Computed values

We ran r2SCAN meta-GGA on PbSc2TiO6 (R32) (at 3 GPa) and found that its lattice constant a is 5.556 Å, its unit-cell parameter c is 14.04 Å, its ρ$_{calc}$ is 5.850 g/cm^3, its mean nearest-neighbour distance is 1.969 Å, its minimum distance from O to its nearest neighbors is 1.830 Å and its longest O bond length in the first coordination shell is 2.001 Å.

We ran r2SCAN meta-GGA on Cd$_2$GeSiO$_6$ (R3) and found that its lattice constant a is 5.000 Å, its unit-cell parameter c is 15.01 Å, its ρ$_{calc}$ is 6.465 g/cm^3, its mean nearest-neighbour distance is 1.891 Å, its minimum distance from Cd to its nearest neighbors is 2.183 Å and its longest Cd bond length in the first coordination shell is 2.187 Å.

We ran DFT (PBE) on Mg$_2$GeO$_4$ (magnesium orthogermanate) (P$\bar{3}$m1) ((0001) biaxial strain, ε = +1%) and found that its lattice constant a is 6.126 Å, its unit-cell parameter c is 4.976 Å, its ρ$_{calc}$ is 3.804 g/cm^3, its mean nearest-neighbour distance is 1.877 Å, its minimum distance from Mg to its nearest neighbors is 2.056 Å and its longest Mg bond length in the first coordination shell is 2.255 Å. Measurements on unstrained Mg2GeO4 (olivine, Pnma) find a density of 4.018 g/cm³ (298 K).

When NiTa2O6 (P-1) is calculated with DFT (PBEsol), the lattice constant a is 4.979 Å, the cell parameter along the b axis is 7.382 Å, the unit-cell parameter c is 9.168 Å, the ρ$_{calc}$ is 7.841 g/cm^3, the mean nearest-neighbour distance is 1.848 Å and the minimum distance from Ta to its nearest neighbors is 1.772 Å.

We ran DFT-LDA on MnBi (manganese bismuthide) (P6$_3$/mmc) ((11$\bar{2}$0) biaxial strain, ε = -1.5%) and found that its lattice constant a is 4.100 Å, its unit-cell parameter c is 5.420 Å, its ρ$_{calc}$ is 10.96 g/cm^3, its mean nearest-neighbour distance is 2.721 Å, its minimum distance from Mn to its nearest neighbors is 2.710 Å and its longest Mn bond length in the first coordination shell is 2.747 Å. In experiments on unstrained MnBi (NiAs type, P63/mmc), a = 4.26, c = 6.08 Å. In experiments on unstrained MnBi (hexagonal, P63/mmc), the density is 8.8 g/cm³.

When AlGa$_2$In$_2$Sb$_5$ (C2) is calculated with r2SCAN meta-GGA, the lattice constant a is 6.310 Å, the cell parameter along the b axis is 31.59 Å, the unit-cell parameter c is 4.460 Å, the ρ$_{calc}$ is 5.305 g/cm^3 and the mean nearest-neighbour distance is 2.708 Å.

When ReTiNb$_2$ (P2/m) is calculated with DFT (PBEsol), the lattice constant a is 2.807 Å, the cell parameter along the b axis is 4.516 Å, the unit-cell parameter c is 5.218 Å, the ρ$_{calc}$ is 10.77 g/cm^3, the mean nearest-neighbour distance is 2.695 Å and the β angle of the conventional unit cell is 101.8 deg.

We ran DFT (PBE) on SnCa$_2$TeO$_6$ (C2/m) ((001) biaxial strain, ε = +0.5%) and found that its lattice constant a is 10.03 Å, its cell parameter along the b axis is 5.870 Å, its unit-cell parameter c is 5.745 Å, its ρ$_{calc}$ is 5.059 g/cm^3, its mean nearest-neighbour distance is 2.159 Å and its minimum distance from Sn to its nearest neighbors is 2.098 Å.

We ran DFT (PBEsol) on NiPt$_2$Co (Cmmm) ((100) biaxial strain, ε = +0.75%) (remark: not the ground state) and found that its lattice constant a is 5.327 Å, its cell parameter along the b axis is 7.220 Å, its unit-cell parameter c is 2.704 Å, its ρ$_{calc}$ is 16.21 g/cm^3, its mean nearest-neighbour distance is 2.619 Å and its minimum distance from Pt to its nearest neighbors is 2.619 Å.

When Ta4C3Si (P63/mmc) is calculated with r2SCAN meta-GGA, the lattice constant a is 3.183 Å, the unit-cell parameter c is 22.59 Å, the ρ$_{calc}$ is 13.20 g/cm^3 and the mean nearest-neighbour distance is 2.262 Å.

We ran DFT (PBEsol) on ordered Sn$_{0.5}$Si$_{0.5}$O$_2$ (P2$_1$/c) (+2% [100] uniaxial strain) and found that its lattice constant a is 5.383 Å, its cell parameter along the b axis is 4.510 Å, its unit-cell parameter c is 5.312 Å, its ρ$_{calc}$ is 5.870 g/cm^3, its mean nearest-neighbour distance is 1.825 Å and its minimum distance from Si to its nearest neighbors is 1.753 Å.

When SrTiO3 (P63/mmc) is calculated with DFT (PBE), the lattice constant a is 5.622 Å, the unit-cell parameter c is 13.86 Å, the ρ$_{calc}$ is 4.821 g/cm^3, the mean nearest-neighbour distance is 2.099 Å and the d$_{min}$(Ti–any atom) is 1.916 Å. As measured, SrTiO3 (Pm-3m) has a density of 5.117 g/cm³ (single crystal).

We ran DFT (PBEsol) on AlSc$_3$O$_6$ (R3) and found that its lattice constant a is 5.185 Å, its unit-cell parameter c is 13.78 Å, its ρ$_{calc}$ is 4.004 g/cm^3 and its mean nearest-neighbour distance is 1.971 Å.

We ran r2SCAN meta-GGA on ordered In$_{0.5}$Al$_{0.5}$P (R3m) (+1.2% [11$\bar{2}$0] uniaxial strain) and found that its lattice constant a is 4.021 Å, its unit-cell parameter c is 39.44 Å, its ρ$_{calc}$ is 3.648 g/cm^3, its mean nearest-neighbour distance is 2.428 Å, its minimum distance from Al to its nearest neighbors is 2.357 Å and its longest Al bond length in the first coordination shell is 2.444 Å.

When Cr$_3$P (I$\bar{4}$) ((001) biaxial strain, ε = +1.5%) is calculated with DFT (PBE) (remark: doubtful), the lattice constant a is 9.225 Å, the unit-cell parameter c is 4.435 Å, the ρ$_{calc}$ is 6.580 g/cm^3, the mean nearest-neighbour distance is 2.316 Å, the minimum distance from Cr to its nearest neighbors is 2.299 Å and the longest Cr bond length in the first coordination shell is 2.904 Å. When unstrained Cr3P (Fe3P type, I-4) is measured, a = 9.144, c = 4.567 Å. When unstrained Cr3P (tetragonal, I-4) is measured, the density is 6.2 g/cm³.

We ran DFT (PBE) on α-Al2S3 (P61) (-1% biaxial strain in the (0001) plane) and found that its lattice constant a is 6.559 Å, its unit-cell parameter c is 17.44 Å, its ρ$_{calc}$ is 2.303 g/cm^3, its mean nearest-neighbour distance is 2.263 Å, its minimum distance from S to its nearest neighbors is 2.240 Å and its longest S bond length in the first coordination shell is 2.517 Å. Experiment gives unstrained Al2S3 (P61) a = 6.423, c = 17.83 Å (single crystal, X-ray diffraction) and a density of 2.32 g/cm³ (single crystal).

When AlB$_2$N$_3$ (Cmc2$_1$) is calculated with r2SCAN meta-GGA, the lattice constant a is 2.723 Å, the cell parameter along the b axis is 14.61 Å, the unit-cell parameter c is 4.362 Å, the ρ$_{calc}$ is 3.468 g/cm^3, the mean nearest-neighbour distance is 1.609 Å and the minimum distance from B to its nearest neighbors is 1.559 Å.

We ran DFT (PBEsol) on GdCo3B2 (P6/mmm) and found that its lattice constant a is 4.973 Å, its unit-cell parameter c is 2.966 Å, its ρ$_{calc}$ is 9.298 g/cm^3 and its mean nearest-neighbour distance is 2.198 Å. When GdCo3B2 (P6/mmm) is measured, a = 5.066, c = 3.022 Å (polycrystal, X-ray diffraction).

When LuYO$_3$ (P3m1) ((0001) biaxial strain, ε = +3.6%) is calculated with DFT (PBE), the lattice constant a is 3.748 Å, the unit-cell parameter c is 5.607 Å, the ρ$_{calc}$ is 7.593 g/cm^3, the longest O bond length in the first coordination shell is 2.600 Å and the ε$_{zz}$ (z normal to the (0001) plane) is -3.882 %.

We ran DFT (PBEsol) on Al$_2$NiCo (Cmmm) ((001) biaxial strain, ε = +1%) and found that its lattice constant a is 5.759 Å, its cell parameter along the b axis is 11.59 Å, its unit-cell parameter c is 2.783 Å, its ρ$_{calc}$ is 6.135 g/cm^3, its mean nearest-neighbour distance is 2.465 Å and its minimum distance from Al to its nearest neighbors is 2.459 Å.

We ran DFT (PBEsol) on ZnCdMgO$_3$ (P3m1) and found that its lattice constant a is 3.343 Å, its unit-cell parameter c is 16.34 Å, its ρ$_{calc}$ is 5.251 g/cm^3, its mean nearest-neighbour distance is 2.012 Å, its minimum distance from Mg to its nearest neighbors is 1.963 Å and its longest Mg bond length in the first coordination shell is 2.016 Å.

We ran DFT (PBE) on Zn$_2$MgO$_3$ (Imm2) (+1% [010] uniaxial strain) and found that its lattice constant a is 3.283 Å, its cell parameter along the b axis is 9.897 Å, its unit-cell parameter c is 4.559 Å, its ρ$_{calc}$ is 4.553 g/cm^3, its mean nearest-neighbour distance is 1.993 Å and its minimum distance from Mg to its nearest neighbors is 1.981 Å.

When In$_2$Si$_2$O$_7$ (indium pyrosilicate) (C2/m) is calculated with DFT (PBEsol), the lattice constant a is 6.634 Å, the cell parameter along the b axis is 8.659 Å, the unit-cell parameter c is 4.731 Å, the ρ$_{calc}$ is 4.982 g/cm^3, the mean nearest-neighbour distance is 1.724 Å and the β angle of the conventional unit cell is 102.6 deg. Experimentally, it has a = 6.626, b = 8.604, c = 4.707 Å (single crystal, 300 K, single-crystal X-ray diffraction, on the paper's own axes) and a density of 5112 kg/m³, or 5.112 g/cm³.

We ran DFT (PBEsol) on Nb$_5$TaAs$_2$P$_4$ (Imm2) ((001) biaxial strain, ε = +1%) and found that its lattice constant a is 3.387 Å, its cell parameter along the b axis is 3.391 Å, its unit-cell parameter c is 33.91 Å, its ρ$_{calc}$ is 7.838 g/cm^3, its mean nearest-neighbour distance is 2.540 Å and its minimum distance from Nb to its nearest neighbors is 2.515 Å.